First-principles data

At the r²SCAN level, elpasolite K2NaCuF6 (remark: not the ground state) shows a largest on-site spin moment of 1.163 Bohr magnetons.
According to r²SCAN, Co3B2O6 (space group Pnnm) (remark: not the ground state) has a largest on-site spin moment of 2.665 Bohr magnetons.
At the HSE06 level, Se substituting for Br in K2PtBr4 (space group P4/mmm) (1 in 16) (remark: doubtful: the result may have an error that comes from the set-up or the analysis) shows a largest on-site spin moment of 0.404 Bohr magnetons.
At the HSE12s level, TiCuAgF8 (space group P3m1, trigonal) shows a largest on-site spin moment of 0.912 Bohr magnetons.
According to HSE06, a (010) surface slab of Ba3IrO6 (about 12 Å thick (on the ordered crystal's own axes), with Se for the outermost O) has a largest on-site spin moment of 1.369 Bohr magnetons.
At the r²SCAN level, ferropseudobrookite (ferrous dititanate) shows a largest on-site spin moment of 3.545 Bohr magnetons.
According to SCAN+rVV10, a two-dimensional (2D) nanosheet of Mn2GeI6 (space group P-31m, trigonal) (1 layer) (remark: not the ground state) has a largest on-site spin moment of 4.470 Bohr magnetons.
At the LDA level, the (1 0 0) facet of Li2TlMnBr6 (space group P-1, triclinic) (10.4 Å film) shows a largest on-site spin moment of 3.669 Bohr magnetons.
At the r2SCAN+rVV10 level, γ-cupric molybdate shows a largest on-site spin moment of 0.690 Bohr magnetons.
At the HISS level, MnI4 (space group P-1, triclinic) shows a largest on-site spin moment of 4.269 Bohr magnetons.
According to optB88-vdW, Nb2MoSe4Te2 (space group P3m1, trigonal) (remark: doubtful: a missing or small moment may come from starting with too little spin, or none) has a largest on-site spin moment of 0.003 Bohr magnetons.
At the r2SCAN+D3(BJ) level, S incorporated on the Cl sublattice in rhombohedral yttrium oxide chloride (1 in 8) (remark: doubtful: differences from other cells or methods may come from unequal k-meshes, smearings or other settings) shows a largest on-site spin moment of 0.714 Bohr magnetons.
According to LDA, the (1 1 0) facet of Pd5Ni (space group P4/mmm, tetragonal) (3.8 Å film) has a largest on-site spin moment of 0.916 Bohr magnetons.
According to TASK, SrCaMnSe3 (space group Cmcm, orthorhombic) (remark: not the ground state) has a largest on-site spin moment of 4.373 Bohr magnetons.
At the AM05 level, Ba3HfTiMnO9 (space group P3m1) shows a largest on-site spin moment of 2.574 Bohr magnetons.
According to r²SCAN, the (001) surface of NiTa2O6 (space group P42/mnm) (4.5 Å film) has a largest on-site spin moment of 1.641 Bohr magnetons.
At the PBEsol level, Rb incorporated on the Ba sublattice in Ba2TlNbO6 (space group R-3, rhombohedral) (1 in 8) shows a largest on-site spin moment of 0.052 Bohr magnetons.
According to r2SCAN+D3(BJ), Ca7CuPt2O12 (space group C2, monoclinic) has a largest on-site spin moment of 0.626 Bohr magnetons.
According to HSE06+D3, a two-dimensional (2D) nanosheet of CoC4N2H8O4 (space group C2/m, monoclinic) (1 layer) has a largest on-site spin moment of 2.722 Bohr magnetons.
At the PBEsol level, CoC4N6 (space group Pnnm) shows a largest on-site spin moment of 0.833 Bohr magnetons. As measured, it has an ordered moment of 2.67 μB (for Co, neutron powder diffraction).
According to r²SCAN, the neutral H vacancy in Fr2PdH6 (space group Fm-3m, cubic) (36-atom cell) (remark: doubtful: differences from other cells or methods may come from unequal k-meshes, smearings or other settings) has a largest on-site spin moment of 0.188 Bohr magnetons.
At the HISS level, the (110) surface of K2NiO2 (space group I4/mmm) (5.5 Å film) shows a largest on-site spin moment of 1.518 Bohr magnetons.
At the r²SCAN level, Cr incorporated on the Cu sublattice in H2CuSe2O6 (space group P21/c, monoclinic) (1 in 4) (remark: not the ground state; doubtful) shows a largest on-site spin moment of 2.547 Bohr magnetons.
According to optB86b-vdW+U+SOC, the (110) surface of Mg3Gd (space group Fm-3m) (7.7 Å film) (remark: not the ground state) has a largest on-site spin moment of 7.053 Bohr magnetons and a largest magnitude of the atomic orbital moment μ_L of 0.019 Bohr magnetons.
At the r2SCAN+rVV10 level, Cu2FeSiS4 (space group Pmn21) shows a largest on-site spin moment of 3.299 Bohr magnetons. In the lab, it shows an ordered moment of 2.9 μB (for Fe, 2 K, neutron powder diffraction).
At the PBEsol level, CaV2O5 (space group Pmmn, orthorhombic) shows a largest on-site spin moment of 0.691 Bohr magnetons.
At the r²SCAN level, the (1 0 0) facet of RbCrI3 (space group C2/m, monoclinic) (6.8 Å film) shows a largest on-site spin moment of 3.849 Bohr magnetons.
At the HISS level, β-RbCrCl3 (remark: not the ground state) shows a largest on-site spin moment of 3.630 Bohr magnetons.
At the r2SCAN+rVV10 level, the (0 1 0) facet of manganous carbonate (space group P2/c, monoclinic) (14.3 Å film) (remark: not the ground state) shows a largest on-site spin moment of 4.418 Bohr magnetons.
According to TASK, La3CoGaS7 (space group P63, hexagonal) has a largest on-site spin moment of 2.527 Bohr magnetons.
According to PBEsol, a neutral Cu-on-Sc antisite in ScCu2InO4 (space group R-3m, rhombohedral) (32-atom cell) has a largest on-site spin moment of 0.710 Bohr magnetons.
According to r²SCAN, the (11-20) surface of SrFeO6I (space group P312) (5.2 Å film) (remark: not the ground state; doubtful: two programs disagree under PBEsol) has a largest on-site spin moment of 2.108 Bohr magnetons.